Calculated properties

| Crystal | Space group | System | Functional | Remark | V/N [A^3/atom] | experimental value |
|---|---|---|---|---|---|---|
| L10 NbIr | - | - | DFT-PBE | - | 16.0 | volume = 15.67 Å³/atom (diffraction) |
| CSi3 | P3m1 | under uniaxial strain of +2.4% in the [0001] direction | GFN1-xTB (tight binding) | - | 16.5 | - |
| MgSnSeTe | P4/mmm | under uniaxial strain of +1.5% in the [110] direction | DFT-PBE | - | 27.5 | - |
| potassium tantalate (KTaO3) | Pm-3m | - | DFT-PBEsol | - | 12.7 | volume = 12.69 Å³/atom (298 K, diffraction) |
| SnGe | F-43m | at 6 GPa | DFT (LDA) | - | 25.4 | - |
| Li3Zn | Fm-3m | - | DFT-PBE | - | 16.5 | - |
| BaHfAsBi | R3m | - | PET-MAD-S 1.6 (machine-learned potential) | - | 30.0 | - |
| Ga5ScN6 | Cm | - | DFT-PBEsol | - | 11.8 | - |
| PbZrO2Se | P4/mmm | at 6 GPa | DFT-PBE | - | 18.3 | - |
| NbOCl3 | P42/mnm | -2.4% biaxial strain in the (001) plane | rev-vdW-DF2 | - | 21.6 | unstrained NbOCl3 (P42/mnm): volume = 23.40 Å³/atom (diffraction) |
| magnesium germanium nitride (MgGeN2) | R3m | at 10 gigapascals | DFT-PBE | - | 11.5 | - |
| Ce2ZrO6 | Immm | ε_biax = +1% in the (100) plane | DFT-PBE | - | 12.9 | - |
| Co4GeSi3 | R3 | ε_biax = -0.75% in the (0001) plane | DFT-PBE | - | 11.2 | - |
| In6PAs5 | P3m1 | - | DFT (LDA) | - | 26.9 | - |
| Mn2CoCuSb2 | R3m | - | DFT-PBE | - | 17.6 | - |
| cubic Mn3Ga | Fm-3m | -1% biaxial strain in the (001) plane | DFT-PBE | not the ground state | 11.9 | - |
| InAl3N4 | P3m1 | - | DFT-PBE | - | 11.9 | - |
| HfNb3O8 | Immm | at 3 GPa | DFT-PBE | - | 12.0 | - |
| SrMg2CdH8 | P-3m1 | - | DFT-PBE | doubtful | 12.4 | - |
| BiRuSc2O6 | R3 | - | SevenNet-l3i5 (machine-learned potential) | - | 12.8 | - |
| half-Heusler LiMgBi | F-43m | - | MACE-MPA-0 (machine-learned potential) | - | 26.4 | - |
| W5Mo2 | Fmmm | under uniaxial strain of +2.4% in the [010] direction | EAM (force field) | - | 16.0 | - |
| hafnium disulfide (HfS2) | Fm-3m | - | DFT (LDA) | - | 19.0 | - |
| AgCuAl | C2/m | ε_biax = -1.5% in the (001) plane | PET-OMAD-S (machine-learned potential) | - | 14.2 | - |
| YFeNi4O8 | F-43m | - | DFT-PBE | - | 10.9 | - |
| cubic perovskite barium germanate | - | initialized in Pm-3m symmetry | MACE-MPA-0 (machine-learned potential) | - | 12.6 | - |
| Cu2SnS3 | Cc | +2.4% biaxial strain in the (001) plane | WC | - | 20.4 | unstrained Cu2SnS3 (Cc): volume = 20.11 Å³/atom (diffraction) |
| Cd2Hg2ZnTe5 | R3m | +1.5% biaxial strain in the (0001) plane | Stillinger-Weber (force field) | - | 33.2 | - |
| cubic Laves phase lanthanum dialuminide | - | - | DFT-r2SCAN | - | 22.4 | - |
| PtCuAl4 | P4/mmm | at 2 GPa | PET-MAD-S 1.6 (machine-learned potential) | - | 16.4 | - |
| CrTeMoO9 | Amm2 | - | DFT-PBE | - | 13.8 | - |
| GeSi2C2Sn | Imm2 | under uniaxial strain of -0.5% in the [010] direction | DFT-PBEsol | - | 14.7 | - |